{"formula": "tetragonal Cu3BSe4", "sg": "I-42m, #121", "xc": "hybrid DFT (HSE06)", "atomic volume [Å³/atom]": 18.7}
{"formula": "monoclinic WO2", "sg": "P21, #4", "xc": "hybrid DFT (HSE06)", "atomic volume [Å³/atom]": 10.8, "experiment": "WO2 (P21/c): volume 11.09 Å³/atom (diffraction)"}
{"formula": "triclinic CuNb3O8", "sg": "P-1, #2", "xc": "DFT (r2SCAN)", "atomic volume [Å³/atom]": 13.8, "experiment": "CuNb3O8 (P21/c): volume 11.67 Å³/atom (diffraction)"}
{"formula": "tetragonal Cu3Al", "sg": "I4/mmm, #139", "xc": "DFT (r2SCAN)", "atomic volume [Å³/atom]": 12.1}
{"formula": "Pb2SeS", "sg": "R-3m", "xc": "r2SCAN+rVV10", "atomic volume [Å³/atom]": 27.6}
{"formula": "TiTaN2", "sg": "P63/mmc", "xc": "DFT (r2SCAN)", "atomic volume [Å³/atom]": 10.1}
{"formula": "trigonal Ti2TaS6", "sg": "P-31m, #162", "xc": "DFT (r2SCAN)", "atomic volume [Å³/atom]": 20.3}
{"formula": "tetragonal Ta9Ir8AuIn2Sn7", "sg": "I-4m2, #119", "xc": "DFT (r2SCAN)", "atomic volume [Å³/atom]": 19.9}
{"formula": "trigonal GeTc2O6", "sg": "P-31m, #162", "xc": "DFT (r2SCAN)", "atomic volume [Å³/atom]": 9.9}
{"formula": "orthorhombic RbBiO2", "sg": "Pbcn, #60", "xc": "r2SCAN+rVV10", "atomic volume [Å³/atom]": 20.3}
{"formula": "maricite NaFePO4", "xc": "r2SCAN+U", "atomic volume [Å³/atom]": 11.1, "experiment": "volume 11.12 Å³/atom (diffraction)"}
{"formula": "AgAlP2S6", "sg": "Pbca", "xc": "HSE06+D3", "atomic volume [Å³/atom]": 21.6}
{"formula": "rhombohedral Li2BaSn2Te4", "sg": "R-3m, #166", "xc": "r2SCAN+rVV10", "atomic volume [Å³/atom]": 31.6}
{"formula": "tetragonal Ag2ZnSiTe4", "sg": "I-4, #82", "xc": "DFT (r2SCAN)", "atomic volume [Å³/atom]": 29.9}
{"formula": "hexagonal Mg2TiB6", "sg": "P6/mmm, #191", "xc": "DFT (r2SCAN)", "atomic volume [Å³/atom]": 9.2}
{"formula": "wurtzite-derived BeSiN2", "xc": "DFT (r2SCAN)", "atomic volume [Å³/atom]": 8.3, "experiment": "volume 8.36 Å³/atom (diffraction)"}